Simulation summary

* AgAl7 (P-1): PET-OMAD-S (machine-learned potential) volume per atom 16 Å3/atom
* CaNiCu4 (P-6m2): r2SCAN+rVV10 volume per atom 14 Å3/atom
* Rb2PbCd2Se4 (C2/m), +2% uniaxial strain along [010]: GGA-PBEsol volume per atom 31 Å3/atom
* zincblende GaN: PET-OMat-S (machine-learned potential) volume per atom 12 Å3/atom; vs measured: GaN (P63mc): volume = 11.52 Å³/atom (diffraction)
* LiZnP (F-43m), (111) plane strained biaxially by -3%: PBEsol+D3 volume per atom 14 Å3/atom; vs measured: unstrained LiZnP (F-43m): volume = 16.08 Å³/atom (diffraction)
* HgMnSSe (Cm): PET-OMat-S (machine-learned potential) (remark: not the ground state) volume per atom 26 Å3/atom
* K3GeSe3 (C2/m): PET-MAD-S 1.6 (machine-learned potential) volume per atom 32 Å3/atom
* CuPt4 (I4/m): DFT-LDA volume per atom 14 Å3/atom
* In3SbTe2 (Immm), at 0.5 GPa: HSE06 hybrid DFT volume per atom 29 Å3/atom
* Al2S3 (C2/m), (001) plane strained biaxially by -3%: rVV10 volume per atom 22 Å3/atom
* H2HgF4 (C2/m): HSE06+D3 volume per atom 12 Å3/atom
* CsKGaCl5 (Imm2): BLYP volume per atom 39 Å3/atom
* LiI (P-3m1), -0.5% [1-100] uniaxial strain: rVV10 volume per atom 32 Å3/atom; vs measured: unstrained LiI (Fm-3m): volume = 27.00 Å³/atom (diffraction)
* Y2AgSn (Fm-3m): vdW-DF-cx volume per atom 24 Å3/atom
* body-centered tetragonal In, +1% [001] uniaxial strain: GGA-PBEsol volume per atom 26 Å3/atom; vs measured: unstrained In (I4/mmm): volume = 26.02 Å³/atom (diffraction)
* InGa2AlAs4 (Amm2): PET-OMat-S (machine-learned potential) volume per atom 25 Å3/atom